Computed values

Formula	Symmetry	System	Theory	Cell volume per atom [Å3/atom]	experimental value
Ni$_{3}$Ag$_{2}$Bi	P-6m2	-	HSE	16.8	-
Ag$_{3}$AuSe$_{2}$	R32	under uniaxial strain of +2% in the [11-20] direction	GGA-PBEsol	21.4	unstrained Ag3AuSe2 (I4132): volume 20.62 Å³/atom (diffraction)